DFT results

* Mg4HfZrO8 in C2/m, neutral Hf-on-Mg antisite (4-fold site), 28-atom cell: HSE06 calculated widest gap near the Fermi level 4.612 eV, calculated gap between filled and empty levels 0.790 eV
* w-boron nitride(10$\bar{1}$0) surface, 4.4 Å thick film: WC ionization energy 5.8 eV
* Bi$_{3}$Tl$_{2}$KS$_{6}$ in C2/m: GGA-PBEsol (remark: doubtful: it relaxed to a cell whose proportions differ from the given one's by over 8%) static permittivity 61
* PdCoSi$_{2}$(100) surface in P2$_{1}$, 4.6 Å thick film: GGA-PBE work function 4.7 eV
* Ga4Se3S in P3m1: r²SCAN+D3(BJ) calculated widest gap near the Fermi level 1.568 eV, calculated gap between filled and empty levels 1.568 eV
* Ni$_{3}$Pd$_{2}$(100) surface in C2/m, 3.7 Å thick film: GGA-PBE spin polarisation near the Fermi level -77.67 %, largest spin moment on one atom 0.899 μB
* ordered Ga$_{0.4}$Al$_{0.6}$Sb in R3m, neutral missing Sb atom (site 1 of 5), cell size N$_{atoms}$ = 30: HSE06 (remark: doubtful: the moment doesn't fit the electron count, so bands are partly filled on this k-mesh) net spin moment of the cell 0.500 μB, largest spin moment on one atom 0.069 μB
* wurtzite ZnO in P63mc, (10-10) surface, 5.7 Å film: GGA-PBE mean distance to the nearest neighbour 1.896 Å, distance between the film's outermost nuclei 3.865 Å, shortest distance between two atoms 1.874 Å
* ordered Si$_{0.75}$Ge$_{0.25}$O$_{2}$ in P1: GGA-PBE lattice constant a 5.007 Å, lattice constant b 7.146 Å, lattice constant c 7.250 Å
* GeSi$_{5}$ in Imm2, neutral Ge interstitial, 30-atom cell, Ge-rich growth conditions: PET-OMat-S (machine-learned potential) defect formation energy 3.7 eV
* Al$_{3}$P$_{2}$As in P3m1: HSE06 calculated band gap 2.1 eV
* ordered Sr$_{0.5}$Ca$_{0.5}$F$_{2}$ in P4/mmm: GGA-PBEsol calculated band gap 6.6 eV
* InAu$_{3}$(100) surface in Pmmn, 4.7 Å thick film: GGA-PBEsol density of states within about 0.2 eV of the Fermi level 0.296 states/eV per atom
* molybdenum diselenide in P2$_{1}$/m, isolated sheet, 2 monolayers: rev-vdW-DF2 (remark: doubtful: the result may have an error that comes from the set-up or the analysis) work function 5.3 eV; vs experiment: MoSe2 (hexagonal monolayer, P63/mmc): work function = 4.35 eV (monolayer, film, 300 K, UPS)
* monoclinic AlNbO4 in C2/m, (100) surface, 5.8 Å film: HSE06@PBE calculated smallest direct gap 5.842 eV
* ScVC2 in R-3m, (11-20) surface, 7.7 Å film: WC calculated band gap 0.0 eV
* BiNaO$_{2}$ in C2/c: LDA (remark: doubtful: it includes the strain energy of another functional's geometry) energy of formation -1.6 eV/atom
* ordered Bi$_{2}$Zn$_{0.5}$Cd$_{0.5}$S$_{4}$ in I$\bar{4}$: PBE+D3(BJ) hole mass (harmonic mean over directions) 1.298 m_e
* sodium tetrasulfide in I$\bar{4}$2d, neutral missing S atom (2-fold site), 24-atom cell, Na-rich growth conditions: GGA-PBE defect formation energy -0.5 eV
* ordered Sc$_{0.5}$Al$_{0.25}$In$_{0.25}$N in Cmmm: GGA-PBE calculated band gap 1.0 eV
* CoNi4Al5 in P4/mmm, (110) surface, 8.0 Å film: SevenNet-0 (machine-learned potential) surface energy 1.3 J/m2
* Ga$_{3}$PAs$_{2}$ in Imm2, neutral As on the Ga site (next to 2 As and 2 P), cell size N$_{atoms}$ = 30: GGA-PBEsol calculated widest gap near the Fermi level 0.554 eV, calculated gap between filled and empty levels 0.554 eV
* AlGaS$_{3}$(001) surface in C2/m, 6.9 Å thick film: GGA-PBE calculated smallest direct gap 2.103 eV
* V$_{2}$Ta Laves phase in Fd$\bar{3}$m, Ta-site W, substitution level 1/8: GGA-PBE (remark: doubtful: it includes the strain energy of another functional's geometry) substitution energy -0.1 eV